PET-OMAD-S (machine-learned potential) gives TlAlSb2 (P-4m2) a C44 of 25.77 GPa, a VRH Poisson's ratio of 0.308, a v_L (polycrystal) of 3.399 km s⁻¹, a transverse wave speed c_T in a polycrystalline solid of 1.790 km s⁻¹ and a Debye temperature Θ_D from the average sound velocity of 186.6 K.
CHGNet 0.3.0 (machine-learned potential) predicts that SnMnSr2O6 (No. 123) (remark: not the ground state) has a C44 of 59.20 GPa, a VRH Poisson's ratio of 0.282, a v_L (polycrystal) of 6.033 km s⁻¹, a transverse wave speed c_T in a polycrystalline solid of 3.326 km s⁻¹ and a Debye temperature Θ_D from the average sound velocity of 470.5 K.
PET-MAD-S 1.6 (machine-learned potential) gives In2Al3YN6 (No. 156) a C44 of 124.9 GPa.
PBEsol gives Ga4PAs2Sb (P3m1) a C44 of 31.71 GPa, a VRH Poisson's ratio of 0.257, an empirical Vickers hardness estimate of 5.744 GPa, a v_L (polycrystal) of 4.747 km s⁻¹, a transverse wave speed c_T in a polycrystalline solid of 2.716 km s⁻¹ and a Debye temperature Θ_D from the average sound velocity of 314.1 K.
PET-OMat-S (machine-learned potential) gives NiIrRu (No. 107) a C44 of 182.4 GPa, a VRH Poisson's ratio of 0.264, a v_L (polycrystal) of 5.580 km s⁻¹, a transverse wave speed c_T in a polycrystalline solid of 3.162 km s⁻¹ and a Debye temperature Θ_D from the average sound velocity of 443.6 K.
PET-OMat-S (machine-learned potential) predicts that PtNiSn2 (P-3m1) has a C44 of 62.49 GPa, a VRH Poisson's ratio of 0.338, a v_L (polycrystal) of 4.021 km s⁻¹, a transverse wave speed c_T in a polycrystalline solid of 1.992 km s⁻¹ and a Debye temperature Θ_D from the average sound velocity of 248.9 K.
LDA predicts that trigonal Te (P3121) has a C44 of 48.35 GPa, a VRH Poisson's ratio of 0.242, a v_L (polycrystal) of 3.311 km s⁻¹, a transverse wave speed c_T in a polycrystalline solid of 1.931 km s⁻¹ and a Debye temperature Θ_D from the average sound velocity of 200.5 K. As measured, it has a C44 of 31.3 GPa (single crystal, 295 K, sound velocity), a Poisson's ratio of 0.33 (hexagonal), a longitudinal speed of sound of 2610 m/s, or 2.61 km/s, a transverse speed of sound of 1.41 km/s (polycrystal, 98% dense, ultrasonic pulse-echo) and a Debye temperature of 153 K (low-temperature value).
PET-OMAD-S (machine-learned potential) predicts that wurtzite SiGe (P63mc) has a C44 of 40.47 GPa, a VRH Poisson's ratio of 0.246, an empirical Vickers hardness estimate of 7.119 GPa, a v_L (polycrystal) of 5.952 km s⁻¹, a transverse wave speed c_T in a polycrystalline solid of 3.456 km s⁻¹ and a Debye temperature Θ_D from the average sound velocity of 412.6 K.
MACE-MPA-0 (machine-learned potential) gives La2PN (No. 123) a C44 of 40.50 GPa, a VRH Poisson's ratio of 0.247, a v_L (polycrystal) of 5.183 km s⁻¹, a transverse wave speed c_T in a polycrystalline solid of 3.006 km s⁻¹ and a Debye temperature Θ_D from the average sound velocity of 348.1 K.
SevenNet-0 (machine-learned potential) predicts that SnHfS4 (No. 166) has a C44 of 27.33 GPa, a VRH Poisson's ratio of 0.397, a v_L (polycrystal) of 4.512 km s⁻¹, a transverse wave speed c_T in a polycrystalline solid of 1.862 km s⁻¹ and a Debye temperature Θ_D from the average sound velocity of 226.9 K.
SevenNet-l3i5 (machine-learned potential) gives AlSc2N3 (No. 164) a C44 of 104.1 GPa, a VRH Poisson's ratio of 0.281, a v_L (polycrystal) of 9.031 km s⁻¹, a transverse wave speed c_T in a polycrystalline solid of 4.980 km s⁻¹ and a Debye temperature Θ_D from the average sound velocity of 755.7 K.
r2SCAN predicts that WNb (No. 221) has a C44 of 56.53 GPa, a VRH Poisson's ratio of 0.365, a v_L (polycrystal) of 4.988 km s⁻¹, a transverse wave speed c_T in a polycrystalline solid of 2.299 km s⁻¹ and a Debye temperature Θ_D from the average sound velocity of 300.8 K.